DFT results

1. FrK2F3 in P-3m1, point defect Cl_{F} (next to 6 K), x_Cl = 16.7%: HSE12s calculated largest spacing between adjacent energy levels near the Fermi level 5.791 eV, calculated HOMO-LUMO energy gap ΔEHL 5.791 eV
2. Sc2SiO5 in I41/amd, point defect V_{Si}^{0}, supercell of 32 atoms: DD-r2SCANH (remark: doubtful) calculated largest spacing between adjacent energy levels near the Fermi level 4.441 eV
3. FrLiWO4 in I-4, Zn substituting for Li, 1 in 4: HSE06 calculated largest spacing between adjacent energy levels near the Fermi level 5.658 eV, calculated HOMO-LUMO energy gap ΔEHL 0.000 eV
4. Ga5AlN6 in Pmm2, point defect V_{N}^{0} (site 4 of 4), supercell of 48 atoms: HSEsol calculated largest spacing between adjacent energy levels near the Fermi level 2.802 eV, calculated HOMO-LUMO energy gap ΔEHL 0.000 eV, total magnetization of the cell 1 μ_B, largest local spin magnetic moment μ_spin 0.147 μ_B
5. Ba2ZnO3 in C2/c, point defect As_{O} (site 1 of 4), 1 out of 12: HSE06 (remark: doubtful: the run may have ended in a false, metastable or unconverged electronic or spin state) calculated largest spacing between adjacent energy levels near the Fermi level 1.800 eV, total magnetization of the cell 0.000 μ_B, largest local spin magnetic moment μ_spin 0.000 μ_B
6. ZnSiO3 in Pnma: HSE06 calculated largest spacing between adjacent energy levels near the Fermi level 5.889 eV, calculated HOMO-LUMO energy gap ΔEHL 5.889 eV
7. HfGe2Si3N8 in R-3m, point defect In_{Si}, 1 out of 6: HSE06 calculated largest spacing between adjacent energy levels near the Fermi level 2.071 eV, calculated HOMO-LUMO energy gap ΔEHL 0.000 eV
8. SnGe6Se3Te4 in Cm, point defect V_{Ge}^{0} (site 4 of 6), supercell of 42 atoms: r2SCANh calculated largest spacing between adjacent energy levels near the Fermi level 0.534 eV
9. ZnO2 in Pa-3: r2SCAN+D4 calculated largest spacing between adjacent energy levels near the Fermi level 2.896 eV, calculated HOMO-LUMO energy gap ΔEHL 2.896 eV [experimental value: ZnO2 (Pa-3): band gap = 4.6 eV (nanostructure, optical absorption)]
10. 8H-SiC in P63mc, point defect Pd_{Si} (site 1 of 4), x_Pd = 3.12%: B3PW91 (remark: doubtful: a hybrid seldom loses a moment, so this one has probably kept a false state from its start) calculated largest spacing between adjacent energy levels near the Fermi level 0.930 eV, calculated HOMO-LUMO energy gap ΔEHL 0.930 eV, total magnetization of the cell 0.000 μ_B, largest local spin magnetic moment μ_spin 0.000 μ_B [experimental value: undoped SiC (8H, P63mc): band gap = 2.86 eV (indirect, exciton gap)]
11. ilmenite-type MgTiO3, point defect W_{Ti}, 1 out of 8: HSE06 calculated largest spacing between adjacent energy levels near the Fermi level 3.839 eV, calculated HOMO-LUMO energy gap ΔEHL 1.119 eV, total magnetization of the cell 2 μ_B, largest local spin magnetic moment μ_spin 1.323 μ_B [experimental value: undoped MgTiO3 (R-3): band gap = 3.7 eV (298 K)]
12. TiS2 in I41/amd, Te substituting for Ti, 1 in 8: HSE06 calculated largest spacing between adjacent energy levels near the Fermi level 0.428 eV, calculated HOMO-LUMO energy gap ΔEHL 0.428 eV [experimental value: undoped TiS2 (1T, P-3m1): band gap = 0.17 eV]